V2Co3Ni in Cmmm, no. 65, at a pressure of 10 GPa by DFT-PBEsol => volume per atom 10.4 Å3/atom
zinc-blende BeS in F-43m, no. 216, -1.5% (111) biaxial strain by WC => volume per atom 13.9 Å3/atom
Hf4W in I4/m, no. 87 by DFT (r2SCAN) => volume per atom 20.9 Å3/atom
Ta2MoIr in Fm-3m, no. 225 by DFT (r2SCAN) => volume per atom 16.3 Å3/atom
RbNaZn2P2 in P-3m1, no. 164 by PBEsol+D3 => volume per atom 21.9 Å3/atom
Al in I4/mmm, no. 139 by DFT-PBEsol => volume per atom 16.7 Å3/atom; vs observed: Al (Fm-3m): volume 16.60 Å³/atom (diffraction)
RbLiCdO2 in C2/m by MACE-MPA-0+D3(BJ) (machine-learned potential) => volume per atom 16.4 Å3/atom
MgMoS4 in P2/c, no. 13 by TM => volume per atom 20.0 Å3/atom
Ba2LuAsO6 in Fm-3m by DFT (r2SCAN) => volume per atom 13.5 Å3/atom
B3PAsSb in Imm2, no. 44 by DFT (r2SCAN) => volume per atom 14.4 Å3/atom
alpha-Sn, +1% (111) biaxial strain by GFN1-xTB (tight binding) => volume per atom 34.8 Å3/atom; vs observed: unstrained Sn (Fd-3m): volume 34.19 Å³/atom (diffraction)
Mg2CdZnSe4 in Amm2 by DFT-PBEsol => volume per atom 25.6 Å3/atom
SrHSBr in P63mc, no. 186 by DFT-PBEsol (remark: doubtful: it relaxed to a cell whose proportions differ from the given one's by over 8%) => volume per atom 26.7 Å3/atom
Ga3AlSb2As2 in Pm by DFT (r2SCAN) => volume per atom 25.8 Å3/atom
Ga3GeCN3 in Pm, no. 6, at a pressure of 3 GPa by BEEF-vdW => volume per atom 11.8 Å3/atom
Au2AgZn in P4/mmm, no. 123, at a pressure of 9 GPa by PET-MAD-S 1.6 (machine-learned potential) => volume per atom 15.5 Å3/atom
CuHfN2 in P3m1, no. 156 by DFT (r2SCAN) => volume per atom 11.7 Å3/atom
Na4Hg4TeSe3 in Cm, no. 8 by r2SCAN+rVV10 => volume per atom 28.1 Å3/atom
tetragonal LaVO4 in I41/amd by r2SCAN-L => volume per atom 15.2 Å3/atom; vs observed: LaVO4 (P21/c): volume 13.91 Å³/atom (diffraction)
AlHfTaO6 in P42nm, no. 102 by DFT-PBEsol => volume per atom 11.0 Å3/atom
Mg2ZnO3 in Immm, no. 71 by DFT-PBEsol => volume per atom 9.5 Å3/atom
Rb3AsSe4 in I-43m, no. 217 by DFT (LDA) => volume per atom 31.6 Å3/atom
C54 TiGe2 in Fddd by r2SCAN+D3(BJ)-ATM => volume per atom 15.6 Å3/atom; vs observed: volume 15.97 Å³/atom (diffraction)
Nb5V in Cmmm, no. 65 by DFT-PBEsol => volume per atom 16.8 Å3/atom
beta-CoGa, at a pressure of 3 GPa by DFT (r2SCAN) => volume per atom 11.3 Å3/atom; vs observed: CoGa (Pm-3m) at ambient pressure: volume 11.92 Å³/atom (diffraction)
Ag2B in Pnnm by PET-OMat-S (machine-learned potential) => volume per atom 15.7 Å3/atom
MgB2SeS3 in Cm, no. 8, +2.25% (100) biaxial strain by DFT (r2SCAN) => volume per atom 18.9 Å3/atom
Nb2V3Cr in Cmmm, no. 65 by PET-OMat-S (machine-learned potential) => volume per atom 14.8 Å3/atom
FeCoSn4 in I422, no. 97 by PET-OMat-S (machine-learned potential) => volume per atom 19.0 Å3/atom
TaTi3C2 in Pm, no. 6 by N12 => volume per atom 12.9 Å3/atom
PbHgSn2Se4 in C2/m, no. 12 by DFT-PBEsol => volume per atom 25.9 Å3/atom
Ba4ZnBi5 in C2/m, no. 12 by hybrid DFT (HSE06) => volume per atom 38.2 Å3/atom